Simulation summary

zirconium platinum germanide ZrPtGe (space group F$\bar{4}$3m) / r2SCAN meta-GGA / volume: 19.6 Å³/atom; vs observed: ZrPtGe (Pnma): volume = 16.91 Å³/atom (295 K, diffraction)
ZnTe (space group Pm-3m) / r²SCAN+rVV10 / volume: 22.4 Å³/atom; vs observed: ZnTe (F-43m): volume = 28.08 Å³/atom (diffraction)
Tl6UO12 (space group R-3) / r2SCAN meta-GGA / volume: 14.2 Å³/atom
CaAlSi (space group I41md) / r2SCAN meta-GGA / volume: 22.0 Å³/atom
WSi$_2$N$_4$ (space group P6$_3$/mmc) / r2SCAN meta-GGA / volume: 10.5 Å³/atom
Cd$_2$IBr (space group P3m1) / r2SCAN meta-GGA / volume: 35.8 Å³/atom
Li$_6$AsN (space group R$\bar{3}$m) / DFT (PBEsol) / volume: 15.0 Å³/atom
lithium nickel antimonide LiNiSb (space group R$\bar{3}$m) / r2SCAN meta-GGA / volume: 17.0 Å³/atom